Calculated properties

Q: What does HSE06@PBE give for ordered MoS₁.₅Se₀.₅ in P3m1?
A: The calculated VBM–CBM gap is 0.99 eV.
Experimentally, MoS1.5Se0.5 (alloy, P63/mmc) has an optical gap of 1.79 eV (1 layer, photoluminescence).

Task: estimate the rev-vdW-DF2 result for O₅TiW in Pmc2₁.
Answer: calculated VBM–CBM gap 1.22 eV